Computed values

* Al4AsPSb2 (Cm, no. 8), (010) facet, film 10.4 angstroms in thickness: PBEsol calculated smallest direct gap 0.711 eV
* In4SSeTe2, ultrathin sheet: r2SCAN formation energy -0.56 eV/atom
* CsGeI3 (R3m), neutral Cs vacancy, 45-atom cell: r2SCAN mean outward shift of the defect site's first shell of neighbours 0.090 Å, largest shift of a host atom 0.165 Å
* YNi2B2C (I4/mmm), (100) surface, 7.1 Å film: PBE work function 4.09 eV
* PbI2 (Cmce), sheet, 4 layers: rSCAN ionization energy 6.43 eV
* S5SeSn2Ta (P3m1, no. 156), Br_S (site 4 of 5), 1 of 20 replaced: r²SCAN+D3(BJ) density of states within about 0.4 eV of the Fermi level 0.181 states/eV per atom
* In2Sb2SeTe5 (Cm, no. 8): PBE+D3(BJ) lattice constant a 19.59 Å, lattice constant b 4.225 Å, lattice constant c 7.283 Å, β of the conventional cell 97.49 °
* In2SeS (R3m), sheet, 1 layer: PBE (remark: doubtful) ionization energy 6.30 eV
* BaIO2Sc (Cmcm, no. 63): HSEsol calculated band gap 4.07 eV
* BBeLiO3 (P-1, no. 2), (010) facet, film 11.9 angstroms in thickness: HSE06@PBE electron affinity 1.16 eV
* zinc-blende AlP (F-43m), (110) surface, 11.6 Å film: r2SCAN electron affinity 4.35 eV
* Cd2Mg2Se3Te (Pmm2, no. 25), Cd_Te⁰, vs. pure elements, 32 atoms/cell: MACE-MPA-0 (machine-learned potential) formation energy 2.79 eV
* CCsNO (Pnma, no. 62), (100) facet, film 11.7 angstroms in thickness: SCAN ionization energy 6.12 eV
* Cl3Zr (P6_3/mcm, no. 193), W_Zr, 1 of 6 replaced: PBE+D3(BJ) lattice constant a 6.306 Å, lattice constant c 5.885 Å, mean distance from the doped site to its 6 nearest neighbours 2.464 Å, change in volume per atom -1.943 %
* NiSc (P4/mmm, no. 123), Pt_Ni, biaxial ε∥ = +3% on (001), 12.5% Pt: rev-vdW-DF2 density of states within about 0.4 eV of the Fermi level 0.711 states/eV per atom
* AlSb, (110) facet, film 19.6 angstroms in thickness: HSE06 electron affinity 4.02 eV; vs lab value: electron affinity = 3.6 eV ((110) face, photoelectric threshold minus the band gap)